Calculated properties

When the TmTe5(010) surface in Cmcm is calculated with r²SCAN+rVV10, the surface energy is 0.14 J/m2.
We ran GW (G0W0 from r²SCAN) on AgPS in Pnma (start: r²SCAN) and found that its calculated band gap is 0.96 eV.
When Ca4LaTe5 in I4/m is calculated with r²SCAN, the shear modulus is 26 GPa and the Young's modulus is 66 GPa.
When the PaSc2Fe(010) surface in Pnma is calculated with r²SCAN, the work function is 2.95 eV.
When InGa3O6 in R3 is calculated with HSE06, the calculated least direct gap is 4.08 eV. In the lab, In0.5Ga1.5O3 (alloy, monoclinic beta-Ga2O3 type (dominant), C2/m) shows a band gap of 4.55 eV (film).
We ran HSE06 on Li4TiO4 in Cmcm and found that its calculated band gap is 6.46 eV.
We ran TASK on RbMg4As2P in P4/mmm and found that its calculated excess of the least direct gap over the band gap in TASK is 0.08 eV.
We ran r²SCAN on In2TeS4 in I4/m and found that its lattice thermal conductivity in its best direction at 300 K by the Boltzmann equation in r2SCAN is 4.68 W/(m K).
We ran optB86b-vdW on Na2TlCl3 in P-3m1 and found that its formation energy is -1.70 eV/atom.
When Mn7InN2 in P4/mmm is calculated with Meep, on r²SCAN, the contrast of the mask's dense lines is 94.4 % and the mask's difference in best focus between two pitches is 8.7 nm.
When Sc3Te2S2 in C2/m is calculated with r²SCAN+rVV10, the formation energy is -1.81 eV/atom.
We ran r²SCAN+rVV10 on Pd4As3Se5 in R3 and found that its bulk modulus is 106 GPa.
When the (110) surface of Ti6Sn2O in I4/mmm is calculated with r²SCAN, the work function is 3.52 eV.
We ran r²SCAN+rVV10 on the (0001) surface of Th2SeI2 in R-3m and found that its work function is 3.31 eV.
When W17O47 in P2/m is calculated with r²SCAN, the bulk modulus is 187 GPa.
We ran r²SCAN on the KRh4Sb12(310) surface in Im-3 and found that its surface energy is 0.82 J/m2.